First-principles data

[GFN1-xTB (tight binding)] hexagonal-diamond Ge [P63/mmc], +1.5% biaxial strain in the (0001) plane, other dimensions held (remark: without LO-TO splitting): highest optical phonon frequency at Γ = 220 cm^-1; vs experiment: unstrained Ge (4-layer polytype, P63/mmc): highest zone-centre phonon = 299 cm⁻¹ (powder, Raman)
[r2SCAN meta-GGA] PtCo3Sn2Si2 [Pm, monoclinic], with the lattice vectors of PtCo3Ge2Si2: density of states N(E) averaged over approximately EF ± 0.2 eV = 0.411 states/eV per atom
[r2SCAN+rVV10+SOC] Pb4NF4Cl [Cm, monoclinic] (remark: doubtful: it includes the strain energy of another functional's geometry): formation energy = -1.4 eV per atom
[MACE-MPA-0 (machine-learned potential)] SnSiO4 [C2, monoclinic]: formation energy = -2.2 eV per atom
[DFT (PBEsol)] WMo3N4 [P-6m2], -4.5% uniaxial strain along [0001]: cell parameter a = 2.874 Å, c-axis lattice parameter = 10.84 Å, density = 11.30 g/cm3, ⟨dNN⟩ = 2.125 Å, min. Mo–1NN distance = 2.120 Å, longest Mo–neighbour distance in the first coordination sphere = 2.187 Å
[DFT (PBEsol)] Hf3ZrO8 [I-42m, tetragonal], uniaxial strain ∥ [001]: -2%: E_strain = 4.928 meV/atom, applied uniaxial stress (σ > 0 for tension) = -7.038 GPa
[PET-OMat-S (machine-learned potential)] Sc3In2N5 [R-3m, rhombohedral]: single-crystal elastic constant C44 = 83.36 GPa
[DFT (PBE)] Zr4S3Se3Te2 [Pm]: density of states N(E) averaged over approximately EF ± 0.4 eV = 0.214 states/eV per atom
[DFT (PBEsol)] wurtz-stannite Li2CdSnS4: electron effective mass = 0.26 mₑ
[optB88-vdW] TiWAs2 [Imm2, orthorhombic], (010)-plane biaxial strain: -0.5%: E_strain = 0.553 meV/atom, average in-plane stress (σxx + σyy)/2 (tensile > 0) = -1.115 GPa
[MACE-MPA-0 (machine-learned potential)] Zr3Ti4N7 [R3m, rhombohedral] (remark: without LO-TO splitting): highest optical phonon frequency at Γ = 549 cm^-1
[DFT (PBE)] Pb2SSe [R-3m]: mean atomic volume = 28 A^3/atom
[HSE03] AlP [P-6m2, hexagonal]: calculated bandgap energy = 0.0 eV; vs experiment: AlP (F-43m): band gap = 2.45 eV (300 K, indirect)
[PBE0@PBE] RbO4Cl [Cmcm, orthorhombic]: calculated lowest direct band-gap energy E_dir = 8.369 eV
[PET-MAD-S 1.6 (machine-learned potential)] Hf2CuAl3 [Cm, monoclinic], (001)-plane biaxial strain: -1%: E_strain = 2.749 meV/atom, average in-plane stress (σxx + σyy)/2 (tensile > 0) = -2.702 GPa
[DFT (PBEsol)] berlinite (AlPO4) [P3121], -1.5% uniaxial strain along [11-20] (remark: doubtful): mh* (harmonic average over directions) = 3.876 mₑ
[r2SCAN meta-GGA] LiFeSb [P4/nmm]: mean atomic volume = 18 A^3/atom
[DFT-LDA] SiSn [Fm-3m]: density of states N(E) averaged over approximately EF ± 0.2 eV = 0.494 states/eV per atom, average electron speed at the Fermi level = 13.34 10⁵ m/s, total-energy difference E − E_Pmm2 = 201.1 meV/atom
[rev-vdW-DF2] PbSiCSn [Pmm2, orthorhombic], uniaxial strain ∥ [010]: +1% (remark: doubtful): E_strain = 0.559 meV/atom
[PET-OMat-S (machine-learned potential)] ScGa4Al3N8 [Pm] (remark: without LO-TO splitting): highest optical phonon frequency at Γ = 751 cm^-1
[DFT (PBEsol)] Hf2SnGeO8 [Cmmm, orthorhombic]: calculated lowest direct band-gap energy E_dir = 1.935 eV
[DFT (PBE)] SrZnSe2 [P3m1, trigonal], at 0.5 GPa (remark: doubtful): mh* (harmonic average over directions) = 2.005 mₑ
[EAM (force field)] Fe7Co4Ni3 [P4/mmm], -1.5% uniaxial strain along [001]: E_strain = 0.392 meV/atom, applied uniaxial stress (σ > 0 for tension) = -0.738 GPa
[r2SCAN meta-GGA] Ca2LaRuO6 [R-3, rhombohedral] (remark: not the ground state; doubtful): mh* (harmonic average over directions) = 2.571 mₑ
[PET-OMat-S (machine-learned potential)] Mg3MnO4 [C2/m, monoclinic], uniaxial strain ∥ [001]: +0.75%: mean atomic volume = 10 A^3/atom
[PBE+D3(BJ)] SbI3Cl8 [P-1, triclinic], uniaxial strain ∥ [100]: +1%, transverse dimensions constant (remark: without LO-TO splitting): highest optical phonon frequency at Γ = 341 cm^-1
[EAM (force field)] TiMo [Pm-3m, cubic]: total-energy difference E − E_Cmmm = 61.55 meV/atom
[DFT (PBEsol)] InAs [P6_3mc, hexagonal], with the lattice vectors of InSb (remark: doubtful): single-crystal elastic constant C44 = 18.25 GPa, polycrystalline Poisson's ratio ν (Hill average) = 0.071, longitudinal wave velocity of the polycrystalline aggregate = 3.109 km s⁻¹, S-wave velocity of the polycrystalline material = 2.113 km s⁻¹, elastic Debye temperature θD = 210.5 K; vs experiment: unstrained InAs (F-43m): Poisson's ratio = 0.3, longitudinal speed of sound = 4.28 km/s, transverse speed of sound = 2.35 km/s, Debye temperature = 249 K (bulk value)
[DFT (PBE)] GdMn2Sb2 [P-3m1, trigonal], at 6 GPa: mean atomic volume = 22 A^3/atom
[MACE-MPA-0 (machine-learned potential)] CaHfAs2 [R-3m, rhombohedral], (0001)-plane biaxial strain: +1%: E_strain = 1.900 meV/atom, average in-plane stress (σxx + σyy)/2 (tensile > 0) = 1.312 GPa
[rigid-ion Morse (force field)] rutile SnO2 [P4_2/mnm, tetragonal] (remark: without LO-TO splitting): highest optical phonon frequency at Γ = 857 cm^-1; vs experiment: highest zone-centre phonon = 779.5 cm⁻¹ (rutile, powder, 80 K, Raman spectroscopy)
[LDA (VWN)] PtNi2 [I4/mmm]: calculated bandgap energy = 0.0 eV